Calculated properties

MgLa2CoAu (No. 123) | DFT-r2SCAN | mass per unit volume 7.171 g/cm³ | average nearest-neighbor distance 2.717 Å | lattice parameter a 5.133 Å | c lattice constant 4.903 Å | ⟨d⟩ from the Au site to its 12 NNs 3.576 Å
3R-tantalum disulfide (No. 160), -0.5% uniaxial strain parallel to [1-100] | rev-vdW-DF2 | volume 19 Å³/atom; vs observed: unstrained TaS2 (Fmm2): volume 35.06 Å³/atom (diffraction)